Calculated properties

simple cubic BaBiO$_3$, 8 GPa
functional: r2SCAN meta-GGA
lattice constant a: 4.291 angstrom
D$_{calc}$: 8.285 g/cm3
mean nearest-neighbour (NN) spacing: 2.323 angstrom
shortest O–X distance (X in the first shell): 2.146 angstrom
longest O–X distance (X = first-shell neighbor): 2.146 angstrom
change in cell volume: -5.595 %
measured: BaBiO3 (orthorhombic) at ambient pressure: density = 7.88 g/cm³

Pb3SnSeSTe2 (Pm), Pm order with 40% unlike pairs
functional: HSE06 hybrid DFT
lattice constant a: 7.618 angstrom
unit-cell edge length b: 4.409 angstrom
lattice parameter c: 14.92 angstrom
D$_{calc}$: 7.422 g/cm3
mean nearest-neighbour (NN) spacing: 2.954 angstrom
interaxial angle β in the conventional cell: 98.71 °

CsSbN$_2$ (Fd$\bar{3}$m, #227)
functional: HSE06 hybrid DFT
lattice constant a: 8.867 angstrom
D$_{calc}$: 5.386 g/cm3
mean nearest-neighbour (NN) spacing: 2.359 angstrom
shortest N–X distance (X in the first shell): 1.920 angstrom
longest N–X distance (X = first-shell neighbor): 1.920 angstrom

In$_3$AlN$_2$As$_2$ (Cm, #8)
functional: r2SCAN meta-GGA
lattice constant a: 14.34 angstrom
unit-cell edge length b: 3.675 angstrom
lattice parameter c: 6.718 angstrom
D$_{calc}$: 5.782 g/cm3
mean nearest-neighbour (NN) spacing: 2.216 angstrom
interaxial angle β in the conventional cell: 117.0 °

Ni$_2$GeSi (P4/nmm, #129)
functional: DFT (PBEsol)
lattice constant a: 3.182 angstrom
lattice parameter c: 9.535 angstrom
D$_{calc}$: 7.502 g/cm3
mean nearest-neighbour (NN) spacing: 2.324 angstrom
shortest Ge–X distance (X in the first shell): 2.392 angstrom
longest Ge–X distance (X = first-shell neighbor): 2.774 angstrom

C26H16O2 (P21/c)
functional: HSE06+D3
lattice constant a: 17.72 angstrom
unit-cell edge length b: 7.525 angstrom
lattice parameter c: 6.610 angstrom
D$_{calc}$: 1.376 g/cm3
mean nearest-neighbour (NN) spacing: 1.163 angstrom
interaxial angle β in the conventional cell: 99.13 °
measured: a = 17.914, b = 7.661, c = 6.658 Å (single crystal, 296 K, single-crystal X-ray diffraction, on the paper's own axes)

Mg$_2$Mn$_2$S$_3$Se (Cm, #8), uniaxial strain ε = +1% along [001]
functional: HSE06 hybrid DFT
lattice constant a: 6.930 angstrom
unit-cell edge length b: 4.044 angstrom
lattice parameter c: 13.58 angstrom
D$_{calc}$: 2.961 g/cm3
mean nearest-neighbour (NN) spacing: 2.458 angstrom
shortest Mn–X distance (X in the first shell): 2.444 angstrom

AuAg$_2$Sn$_4$ (C2/m, #12), biaxial ε$_∥$ = +1.5%, (001) plane
functional: r2SCAN meta-GGA
lattice constant a: 13.43 angstrom
unit-cell edge length b: 4.496 angstrom
lattice parameter c: 5.767 angstrom
D$_{calc}$: 8.856 g/cm3
mean nearest-neighbour (NN) spacing: 2.839 angstrom
shortest Au–X distance (X in the first shell): 2.825 angstrom

TiAg6Al5 (Cmmm)
functional: r2SCAN meta-GGA
lattice constant a: 4.062 angstrom
unit-cell edge length b: 12.26 angstrom
lattice parameter c: 7.928 angstrom
D$_{calc}$: 6.981 g/cm3
mean nearest-neighbour (NN) spacing: 2.790 angstrom
shortest Al–X distance (X in the first shell): 2.742 angstrom

In$_3$GaAsSb$_3$ (Pm, #6)
functional: r2SCAN meta-GGA
lattice constant a: 6.341 angstrom
unit-cell edge length b: 4.480 angstrom
lattice parameter c: 8.964 angstrom
D$_{calc}$: 5.571 g/cm3
mean nearest-neighbour (NN) spacing: 2.665 angstrom
interaxial angle β in the conventional cell: 90.10 °

TiPd7 (Fm-3m), at 3 GPa
functional: r2SCAN meta-GGA
lattice constant a: 7.777 angstrom
D$_{calc}$: 11.19 g/cm3
mean nearest-neighbour (NN) spacing: 2.750 angstrom
⟨d$_{NN}$⟩ (Ti site, 12-fold coordination): 2.750 angstrom

Ag$_2$HgGeSOTe$_2$ (P1, #1), biaxial ε$_∥$ = +1%, (001) plane
functional: DFT (PBEsol)
lattice constant a: 5.246 angstrom
unit-cell edge length b: 6.009 angstrom
lattice parameter c: 6.865 angstrom
D$_{calc}$: 7.076 g/cm3
mean nearest-neighbour (NN) spacing: 2.293 angstrom
longest Ag–X distance (X = first-shell neighbor): 2.990 angstrom

Ag$_{10}$Te$_4$SeS (C2, #5)
functional: r2SCAN meta-GGA
lattice constant a: 4.610 angstrom
unit-cell edge length b: 13.71 angstrom
lattice parameter c: 13.06 angstrom
D$_{calc}$: 6.840 g/cm3
mean nearest-neighbour (NN) spacing: 2.628 angstrom
interaxial angle β in the conventional cell: 90.05 °

SnGe$_2$SeTe$_2$ (P$\bar{3}$m1, #164), biaxial ε$_∥$ = +2%, (11$\bar{2}$0) plane
functional: r2SCAN meta-GGA
lattice constant a: 4.278 angstrom
lattice parameter c: 10.60 angstrom
D$_{calc}$: 6.003 g/cm3
mean nearest-neighbour (NN) spacing: 2.961 angstrom
shortest Te–X distance (X in the first shell): 3.004 angstrom
longest Te–X distance (X = first-shell neighbor): 3.195 angstrom

Pb$_4$CdTe$_5$ (I4/mmm, #139), biaxial ε$_∥$ = -2%, (001) plane
functional: HSE06 hybrid DFT
lattice constant a: 4.475 angstrom
lattice parameter c: 32.08 angstrom
D$_{calc}$: 8.161 g/cm3
mean nearest-neighbour (NN) spacing: 3.117 angstrom
shortest Cd–X distance (X in the first shell): 3.027 angstrom
longest Cd–X distance (X = first-shell neighbor): 3.165 angstrom

CoNi$_4$Al$_5$ (P3m1, #156), biaxial ε$_∥$ = -3.6%, (0001) plane
functional: DFT (PBEsol)
lattice constant a: 2.614 angstrom
lattice parameter c: 20.07 angstrom
D$_{calc}$: 5.994 g/cm3
mean nearest-neighbour (NN) spacing: 2.422 angstrom
shortest Al–X distance (X in the first shell): 2.406 angstrom
longest Al–X distance (X = first-shell neighbor): 2.814 angstrom

Mo$_8$Cr (I4/mmm, #139), biaxial ε$_∥$ = +2%, (001) plane
functional: r2SCAN meta-GGA
lattice constant a: 9.543 angstrom
lattice parameter c: 3.087 angstrom
D$_{calc}$: 9.681 g/cm3
mean nearest-neighbour (NN) spacing: 2.703 angstrom
shortest Mo–X distance (X in the first shell): 2.693 angstrom
longest Mo–X distance (X = first-shell neighbor): 3.212 angstrom

calcium fluorosilicate (R3̄), +2% uniaxial strain along [0001]
functional: HSE06 hybrid DFT
remark: doubtful: two programs disagree under PBEsol
lattice constant a: 5.454 angstrom
measured: unstrained CaSiF6 (R-3): a = 5.35, c = 13.583 Å (laboratory powder X-ray diffraction)

Cd$_2$Zn$_4$S$_2$TeSe$_3$ (Cm, #8)
functional: HSE06 hybrid DFT
lattice constant a: 21.42 angstrom
unit-cell edge length b: 4.129 angstrom
lattice parameter c: 7.146 angstrom
D$_{calc}$: 5.099 g/cm3
mean nearest-neighbour (NN) spacing: 2.448 angstrom
interaxial angle β in the conventional cell: 109.5 °

La$_2$Ni$_2$O$_5$ (C2/c, #15), 4 GPa
functional: r2SCAN meta-GGA
lattice constant a: 7.784 angstrom
unit-cell edge length b: 7.676 angstrom
lattice parameter c: 7.402 angstrom
D$_{calc}$: 7.151 g/cm3
mean nearest-neighbour (NN) spacing: 1.981 angstrom
shortest La–X distance (X in the first shell): 2.380 angstrom

Nb$_4$W$_2$Mo$_3$ (P$\bar{3}$m1, #164)
functional: r2SCAN meta-GGA
lattice constant a: 4.543 angstrom
lattice parameter c: 8.389 angstrom
D$_{calc}$: 11.38 g/cm3
mean nearest-neighbour (NN) spacing: 2.742 angstrom

MgNbRuAl (F$\bar{4}$3m, #216)
functional: DFT (PBEsol)
lattice constant a: 6.253 angstrom
D$_{calc}$: 6.664 g/cm3
mean nearest-neighbour (NN) spacing: 2.708 angstrom

FePt$_2$Ga (I4/mmm, #139), uniaxial strain ε = -1% along [001]
functional: DFT (PBEsol)
lattice constant a: 3.914 angstrom
lattice parameter c: 7.253 angstrom
D$_{calc}$: 15.41 g/cm3
mean nearest-neighbour (NN) spacing: 2.668 angstrom
shortest Pt–X distance (X in the first shell): 2.668 angstrom
longest Pt–X distance (X = first-shell neighbor): 2.768 angstrom

orthorhombic BaSi$_2$, 2 GPa
functional: r2SCAN meta-GGA
lattice constant a: 8.842 angstrom
unit-cell edge length b: 6.648 angstrom
lattice parameter c: 11.42 angstrom
D$_{calc}$: 3.830 g/cm3
mean nearest-neighbour (NN) spacing: 2.707 angstrom
shortest Ba–X distance (X in the first shell): 3.344 angstrom
measured: BaSi2 (Pnma): a = 8.92, b = 6.75, c = 11.57 Å (diffraction, on the paper's own axes); BaSi2 (orthorhombic BaSi2 type, Pnma) at ambient pressure: density = 3.68 g/cm³